Computed values

We ran r2SCAN on TaVCo4 (F-43m) and found that its theoretical band gap is 0.0 eV.
We ran r2SCAN on a (01-15) slab of Sb3Te2 (R-3m, #166) and found that its surface energy is 0.2 J/m2.
When Sc2In4O9 (P-3c1) (pair: In Sc) is calculated with a learned potential, the cost of the cheapest exchange of two atoms by a learned potential, in cells that it relaxed and DFT didn't is -0.11 eV and the height of the lowest other order in the smallest cells, or in any if it lies clearly below the crystal, by a learned potential, in cells that it relaxed and DFT didn't is -7 meV per atom.
When Ni3Sb2Te2 (Cm, #8) is calculated with r²SCAN+rVV10, the spin polarisation of the current, negative for the minority spin is 0.00 %, the root-mean-square Fermi velocity is 5.50 10⁵ m/s, the lowest plasma frequency of any direction is 2.99 eV, the resistivity times mean free path is 15.7 10⁻¹⁶ Ω m², the resistivity times mean free path, along the best axis is 12.8 10⁻¹⁶ Ω m² and the resistivity times mean free path, along the worst axis is 28.8 10⁻¹⁶ Ω m².
When Y3AlO (Pm-3m) is calculated with r2SCAN, the net moment is 0.0 μB/atom.
When cerium monosilicide (CeSi) (Pnma, #62) is calculated with r2SCAN, the energy of formation is -0.7 eV/atom.
We ran r2SCAN on AlTi4N3 (P6_3/mmc, #194) and found that its shear modulus is 164 GPa and its Young's modulus is 391 GPa. Experimentally, it has a shear modulus of 127 GPa (polycrystal, 295 K, ultrasonic pulse-echo) and a Young's modulus of 310 GPa (polycrystal, under 1 vol% TiN).
When Fe2Si3 (P-3m1) is calculated with r2SCAN, the resistivity at 300 K of a square wire 8 nm wide in r2SCAN, with any correction for spin-orbit coupling is 27.4 μΩ cm, the Drude lifetime of the electrons at 300 K in r2SCAN, with any correction for spin-orbit coupling is 11.1 fs, the phonon-limited resistivity at 77 K by Ziman's formula in r2SCAN, with any correction for spin-orbit coupling is 1.71 μΩ cm, the plasma energy in r2SCAN, with any correction for spin-orbit coupling is 4.82 eV, the rise of the phonon-limited resistivity with temperature at 300 K in r2SCAN, with any correction for spin-orbit coupling is 0.404 % per K and the ratio of the highest to the lowest resistivity by direction is 1.24.
When SrAu2GeSe4 (I222, #23) is calculated with HSE06, the theoretical band gap is 1.1 eV.
When ZnAl5 (P-3m1) is calculated with vdW-DF3-opt2, the density is 3.44 g/cm³, the energy above competing phases is 3 meV/atom and the states at Fermi level is 0.35 per eV per atom.
When Ti5Al2C3 (R-3m) is calculated with r2SCAN, the bulk modulus is 159 GPa.
We ran r2SCAN on MgPd6Cu2 (P4_2/mnm, #136) and found that its root-mean-square Fermi velocity is 4.07 10⁵ m/s, its plasma frequency along a is 4.44 eV, its plasma frequency along b is 4.44 eV and its plasma frequency along c is 4.57 eV.